[r2SCAN+D4] wurtzite GaN: static dielectric constant = 9.8; vs experiment: static permittivity 8.9 (wurtzite)
[MACE-MPA-0 (machine-learned potential)] Al2 As5 Ga4 Sb1 (No. 156): lowest optical-branch frequency at the BZ center (negative for an imaginary mode) = 33.33 cm-1
[rev-vdW-DF2] Br1 Ge1 P1 Pb1 (No. 31), +1% biaxial strain in the (010) plane: a = 3.909 Å, b lattice parameter = 11.38 Å, unit-cell edge length c = 4.665 Å, ρ = 6.255 g/cm3, mean distance to the closest neighbouring atom = 2.656 Å, minimum first-shell distance around P = 2.392 Å
[PBE] Ti1 Y1 Zr2 (No. 156), -0.5% biaxial strain in the (0001) plane: DOS within ~0.4 eV of EF = 1.315 states/eV per atom, E(ε) − E(0) = 0.458 meV/atom, average in-plane stress (σxx + σyy)/2 (tensile > 0) = -0.655 GPa
[PBE] WMoS4, sheet: ionisation energy = 5.85 eV
[PW91] Ni1 Si1 (No. 59), +3.6% biaxial strain in the (001) plane: V/N = 12.4 Å³ per atom; vs experiment: unstrained Ni1 Si1 (Pnma): volume 12.09 Å³/atom (diffraction)
[LDA] Ni (No. 139): DOS within ~0.2 eV of EF = 1.632 states/eV per atom, ⟨vF⟩ = 2.922 10⁵ m/s, largest on-site spin moment = 0.462 μ_B; vs experiment: Ni (Fm-3m): ordered moment 0.6 μB (for Ni, reduced to saturation at 0 K)
[r2SCAN+rVV10] Nb1 S2 Te2 W1 (No. 187), +2.25% shear strain between [11-20] and [0001]: DOS within ~0.2 eV of EF = 0.775 states/eV per atom, E(ε) − E(0) = 0.555 meV/atom, τ_shear = 0.338 GPa
[rev-vdW-DF2] Al1 B2 N3 (No. 8): V/N = 9.3 Å³ per atom
[PBEsol] O4 Sc1 Ta1 (No. 65), on the lattice of YTaO4: calculated bandgap energy = 2.44 eV
[PBE] Ag3 Li1 O2 (No. 166): lowest optical-branch frequency at the BZ center (negative for an imaginary mode) = 66.34 cm-1
[WC] CrMo7N8 (P3m1) (remark: doubtful: it includes the strain energy of another functional's geometry): E_form = -0.60 eV/atom
[PBE] Al2 Ga3 N5 (No. 119): conduction-band effective mass = 0.21 m0
[LDA] 3C-Ag: ⟨vF⟩ = 13.84 10⁵ m/s
[PBEsol] Co3 Ge1 Pt1 S2 (No. 166): DOS within ~0.2 eV of EF = 0.866 states/eV per atom, spin polarization P close to the Fermi level = -1.91 %, largest on-site spin moment = 0.741 μ_B
[LDA] Co6 Ge5 Si1 Ti1 (No. 183), -1.5% uniaxial strain along [0001]: DOS within ~0.4 eV of EF = 0.756 states/eV per atom, largest on-site spin moment = 0.000 μ_B
[rev-vdW-DF2] SnGe7S2Se6 (Pm), +1.6% biaxial strain in the (001) plane, other dimensions held: mean distance to the closest neighbouring atom = 2.553 Å, minimum first-shell distance around Sn = 2.687 Å, longest Sn–X distance (X = first-shell neighbor) = 2.764 Å
[PBEsol] Al1 Ga1 N1 P1 (No. 25), +1.5% uniaxial strain along [100]: E(ε) − E(0) = 1.869 meV/atom, uniaxial stress σ (positive in tension) = 2.766 GPa
[LDA] WSTe (P-3m1) (remark: doubtful: the gap is so narrow that the bands may be crossed or inverted): calculated lowest direct band-gap energy E_dir = 0.320 eV
[PBEsol] Ni2 S1 Se1 (No. 187), at 1.5 GPa (remark: without LO-TO splitting): top zone-centre optical mode = 250 cm-1
[PET-OMAD-S (machine-learned potential)] Ag1 Al1 Cu1 (No. 107): V/N = 14.1 Å³ per atom
[MACE-MPA-0 (machine-learned potential)] Ti5CN4 (I4/m): Voigt–Reuss–Hill shear modulus = 196.2 GPa, Hill Young's modulus EH = 474.9 GPa, elastic stiffness constant C11 = 550.9 GPa, elastic stiffness constant C12 = 141.6 GPa, elastic stiffness constant C13 = 121.7 GPa, elastic stiffness constant C33 = 588.6 GPa; vs experiment: Ti5CN4 (alloy, Fm-3m): Young's modulus 451 GPa (298 K, sound velocity)
[MACE-MPA-0 (machine-learned potential)] ScSn2TaO6 (Pmm2): lowest optical-branch frequency at the BZ center (negative for an imaginary mode) = -120.2 cm-1
[PET-OMat-S (machine-learned potential)] Hf1 O5 W1 (No. 6): V/N = 14.3 Å³ per atom